Simulation summary

BIn3N2P2 (P-4m2, #115) / r2SCAN / energy of formation -0.05 eV per atom
BC3Sc3 (P4/mmm, #123) / HSE06 / calculated band gap 0.00 eV
Cs2Mg2Au2SeS3 (Cm) / PBEsol / static permittivity 10.6
PdPtTa2 (Cmmm, #65), ε_biax = +0.5% in the (001) plane / optB88-vdW / volume 16.5 Å³ per atom
AsCsLi2 (R-3m, #166) / vdW-DF2 / lowest optical phonon at the zone centre (negative if imaginary) 29.88 cm⁻¹
SSeTlY (P-6m2, #187), ε_[0001] = -1.2%, uniaxial / PET-MAD-S 1.6 (machine-learned potential) / lowest optical phonon at the zone centre (negative if imaginary) 32.87 cm⁻¹
AuCoS2 (P63/mmc, #194) / PBEsol / elastic constant C33 373.7 GPa / elastic constant C44 25.43 GPa / Poisson's ratio (Hill average) 0.340 / longitudinal speed of sound in a polycrystal 4.778 km/s / transverse speed of sound in a polycrystal 2.354 km/s / elastic Debye temperature 310.6 K
IrNi2MgB (P4/mmm), on the lattice of IrNi2InB / r2SCAN / density of states within about 0.2 eV of the Fermi level 0.203 states/eV per atom / largest spin moment on one atom 0.000 μB
Br2Cl2KRbTl2 (P2/m, #10) / LDA / energy of mixing from RbKTl2Cl4 and RbKTl2Br4 in the P2/m structure 12.58 meV/atom / shear modulus (Hill average) 9.12 GPa / Young's modulus (Hill average) 24.23 GPa / highest zone-centre vibration of the computed cell 148.7 cm⁻¹ / Poisson's ratio (Hill average) 0.328 / longitudinal speed of sound in a polycrystal 2.714 km/s
MnOSn3 (Pm-3m, #221) / MACE-MPA-0 (machine-learned potential) / lowest optical phonon at the zone centre (negative if imaginary) 57.51 cm⁻¹
Pt (P63/mmc, #194) / PET-OMAD-S (machine-learned potential) / volume 15.0 Å³ per atom [measured: Pt (Fm-3m): volume 15.08 Å³/atom (diffraction)]
pyrite-type SiAs2 (Pa-3) / SCAN / density of states within about 0.4 eV of the Fermi level 0.153 states/eV per atom
AgCu2Se4V (P-42m, #111) / PET-MAD-S 1.6 (machine-learned potential) / shear modulus (Hill average) 12.65 GPa / Young's modulus (Hill average) 33.25 GPa / elastic constant C11 65.15 GPa / elastic constant C12 15.39 GPa / elastic constant C13 12.81 GPa / elastic constant C33 56.47 GPa
Ga2NSc6 (Fm-3m, #225) / WC / density of states within about 0.2 eV of the Fermi level 0.877 states/eV per atom
AgBiCl6Fr2 (Fm-3m, #225) / PBEsol / static permittivity 12.0
Ag2GaInTe4 (I-4, #82) / GLLB-SC / calculated band gap 0.76 eV [measured: AgGa0.5In0.5Te2 (alloy, I-42d): band gap 1.12 eV (film, 295 K, optical absorption edge)]